Q: What does HSEsol give for HgSO4 (space group Pmn21)?
A: The calculated energy band gap is 3.1 eV.
Experimentally, it has a band gap of 4.13 eV (298 K, UV-Vis-NIR transmittance).

Task: estimate the WC result for As substituting for Se in a sheet of In2SeS (1 in 8) (remark: doubtful: it includes the strain energy of another functional's geometry).
Answer: substitution energy E_sub 1.9 eV